First-principles data

KTaO3 [Pm-3m], started as Pm-3m by r2SCAN (remark: doubtful: two programs disagree under PBEsol) -> softest optical mode frequency at q = 0 (negative if unstable) -26.54 cm⁻¹
OsGe [P213] by PBEsol -> calculated E_g^dir 0.395 eV
Pd4S [P-421c], +2% uniaxial strain along [110], other dimensions held by PBEsol (remark: without LO-TO splitting) -> highest Γ-point phonon frequency 327 cm⁻¹
Fr6H2BrCl3 [Cm] by PBEsol (remark: without LO-TO splitting) -> highest Γ-point phonon frequency 543 cm⁻¹
MgSeO4 [I-4] by LDA -> electron effective mass m* 0.65 m₀
CoSc3N [Pm-3m] by PBEsol (remark: without LO-TO splitting) -> highest Γ-point phonon frequency 495 cm⁻¹
Ru2W2CN [I-4m2] by TPSS -> calculated E_g 0.00 eV
CsRbSn2O3 [R-3m], -1.6% biaxial strain in the (10-10) plane by HISS -> calculated E_g^dir 1.906 eV, energy relative to the unstrained structure 2.455 meV per atom, average in-plane stress (tensile positive) -1.026 GPa
Ti2W [I4/mmm], +3% biaxial strain in the (001) plane by HSE06 -> cell volume per atom 16.8 Å³/atom
Ta3Rh5 [Cmmm], +1.6% biaxial strain in the (001) plane, other dimensions held by MACE-MPA-0 (machine-learned potential) -> softest optical mode frequency at q = 0 (negative if unstable) 77.09 cm⁻¹
CaSnSeO6 [P312] by GW (G0W0 from PBE) -> calculated E_g^dir 4.773 eV
Ga2GeTe4 [C2/m], on the lattice of Sc2GeTe4 by TASK -> electronic density of states near the Fermi level (within about 0.2 eV) 0.271 states/eV per atom
CaIr2BP [I4mm] by PBEsol -> C33 86.25 GPa, C44 99.81 GPa, ħω_p (directional average) 4.510 eV, in-plane Drude plasma frequency 4.166 eV, c-axis Drude plasma frequency 5.128 eV, ρ_0λ averaged over transport directions 16.27 10⁻¹⁶ Ω m²
SrN3F [P21/m] by r2SCAN+D3(BJ) -> cell volume per atom 14.1 Å³/atom
NO2 [P-1], at 2 GPa by optPBE-vdW -> softest optical mode frequency at q = 0 (negative if unstable) 94.97 cm⁻¹
Li4CuNI2 [Immm] by PBEsol -> calculated E_g 1.08 eV
ordered Sr0.25Ba0.75S [P4/mmm] by PET-OMAD-S (machine-learned potential) -> C44 17.31 GPa, Poisson's ratio (Voigt–Reuss–Hill average) 0.260, longitudinal sound velocity v_l (polycrystalline) 4.284 km s⁻¹, v_t (polycrystal) 2.441 km s⁻¹, Debye temperature Θ_D from the average sound velocity 257.9 K
TaRu2 [P63/mmc] by optPBE-vdW -> cell volume per atom 15.4 Å³/atom
Sc3Zn2Ga [P-3m1], -1.6% biaxial strain in the (0001) plane by PET-OMat-S (machine-learned potential) -> energy relative to the unstrained structure 5.974 meV per atom, average in-plane stress (tensile positive) -3.270 GPa
BaHgSe2 [Amm2], +1% uniaxial strain along [100] by HSE06 -> calculated E_g 1.92 eV [measured: unstrained BaHgSe2 (Pmc21): band gap 1.56 eV (optical diffuse reflectance spectroscopy)]
TlMgZnBO3Br2 [R3] by mBEEF -> ΔH_f -2.04 eV/atom
ZnGa2SnAs4 [I-42m] by PET-MAD-S 1.6 (machine-learned potential) -> C44 47.83 GPa, Poisson's ratio (Voigt–Reuss–Hill average) 0.246, longitudinal sound velocity v_l (polycrystalline) 4.502 km s⁻¹, v_t (polycrystal) 2.612 km s⁻¹, Debye temperature Θ_D from the average sound velocity 298.9 K
Li2TlRhO4 [P2/m] by r2SCAN -> cell volume per atom 10.7 Å³/atom
Al2PAs [R-3m] by PBEsol -> ΔH_f -0.22 eV/atom